Calculated properties

| formula | symmetry | case | method | remark | result | experiment |
|---|---|---|---|---|---|---|
| rutile stannic oxide | P4₂/mnm | V_O⁰, 24-atom cell, Sn-rich | PET-OMat-S (machine-learned potential) | - | ΔEf 1.50 eV | - |
| In₄GaAs₅ | Cm | V_As⁰ (site 4 of 5), 30-atom cell, from the pure elements | LDA | doubtful: it includes the strain energy of another functional's geometry | ΔEf 2.64 eV | - |
| hafnium titanate(100) slab | P4̄2₁m | 9.4 Å film | MACE-MPA-0 (machine-learned potential) | - | surface energy per unit area 0.79 J m⁻² | - |
| Li₃TlTe₃ | Pm3̄m | - | r2SCAN+rVV10 | - | N(E) within ~0.4 eV of EF 0.345 states/eV per atom | - |
| orthorhombic osmium diboride | - | - | GGA-PBE | - | N(E) within ~0.2 eV of EF 0.204 states/eV per atom | - |
| SrCaF4 | R-3m | In substituting for Ca, under -1.5% of biaxial strain in the (0001) plane ({111} on the underlying cubic axes), 1 in 4 | r²SCAN | - | total magnetic moment per cell 1 μ_B; maximum atom-resolved spin moment 0.519 μ_B | - |
| Sc₇AlN₈ | Cmmm | V_Sc⁰ (site 2 of 3), 32-atom cell, from the pure elements | MACE-MPA-0 (machine-learned potential) | - | ΔEf 8.20 eV | - |
| V₆BiSb₃ | R3m | - | rev-vdW-DF2 | doubtful: it includes the strain energy of another functional's geometry | excess enthalpy over a mechanical mixture of R3̄m V₃Sb₂ and R3̄m V₃Bi₂ 14.13 meV per atom | - |
| iron diarsenide(010) slab | Pnnm | 14.7 Å film | LDA | doubtful | average nearest-neighbour interatomic distance 2.293 angstrom; distance between the top and bottom atomic planes of the slab 13.52 angstrom; shortest interatomic distance 2.209 angstrom | - |
| NbMnSi | P6̄2m | Ga_Si (next to 6 Mn and 3 Nb), 11.1% Ga | GGA-PBEsol | - | N(E) within ~0.4 eV of EF 0.769 states/eV per atom; spin polarization near EF 13.62 %; total magnetic moment per cell 4.803 μ_B; maximum atom-resolved spin moment 1.067 μ_B | - |
| hafnium pentatelluride | Cmcm | V_Te⁰ (next to 1 Hf and 5 Te), 36-atom cell | HSE | - | maximum atom-resolved spin moment 0.000 μ_B | - |
| germanium(IV) sulfide | Ibam | Hᵢ⁰, under -2.4% of biaxial strain in the (001) plane, 36-atom cell, Ge-rich | r2SCAN+D3(BJ) | doubtful: it includes the strain energy of another functional's geometry | ΔEf 1.48 eV | - |
| Ge₇Si(110) slab | C2/m | 13.0 Å film, hydrogen-capped | GGA-PBE | - | γ (relative to bulk and molecular H₂) 0.298 J m⁻² | - |
| tetragonal rutile vanadium dioxide(100) slab | - | 11.5 Å film | GGA-PBE | - | surface energy per unit area 0.46 J m⁻² | - |
| SrHfCO | R3m | (11-20) surface, 6.9 Å film | GGA-PBE | - | surface energy per unit area 1.18 J m⁻² | - |
| NaAgCl₂(110) slab | P4/mmm | 11.0 Å film | GGA-PBEsol | - | electron affinity (EA) 3.71 eV | - |
| SnGe₃S₄ | Pm | - | HSE06@PBE | - | theoretical maximum bandgap in the neighbourhood of the Fermi energy 1.404 eV; theoretical energy gap between occupied and unoccupied states 1.404 eV | Ge0.75Sn0.25S (Pnma): band gap = 1.4 eV (nanostructure, diffuse reflectance) |
| NbMoS₄ | Pmma | - | PBE+D3(BJ) | - | lattice parameter a 11.89 angstrom; lattice parameter b 3.232 angstrom; unit-cell parameter c 5.606 angstrom | - |
| HfGe₂SiO₈ | Pmmm | Ga_Ge (site 1 of 2), 1 in 6 | TPSS | doubtful: the moment doesn't fit the electron count, so bands are partly filled on this k-mesh | total magnetic moment per cell 0.863 μ_B; maximum atom-resolved spin moment 0.087 μ_B | - |
| ZrSSe | P6₃mc | 2D sheet, 2 layers | r²SCAN | doubtful | IP 6.43 eV | - |
| bcc tungsten | - | - | GGA-PBEsol | - | lattice parameter a 3.156 angstrom; density 19.41 g/cc; average nearest-neighbour interatomic distance 2.734 angstrom; average distance from W to its 8 nearest neighbors 2.734 angstrom | a = 3.165 Å (powder, X-ray diffraction standard value), density = 19.27 g/cm³ (bcc) |
| alpha-PbO | P4/nmm | sheet, 2 layers | r²SCAN | - | electron affinity (EA) 2.09 eV | - |
| In₂Al₃P₂As₃ | R3m | - | GGA-PBEsol | - | stiffness matrix element C13 38.83 GPa; stiffness matrix element C33 134.5 GPa; stiffness matrix element C44 30.90 GPa | - |
| δ-gallium(II) selenide | - | - | r2SCAN+D3(BJ) | - | hole effective mass mh* harmonically averaged over directions 0.310 m0 | GaSe (P63mc): hole mass = 2.16 m_e (film, 1 layer, in the basal plane, room-temperature ARPES) |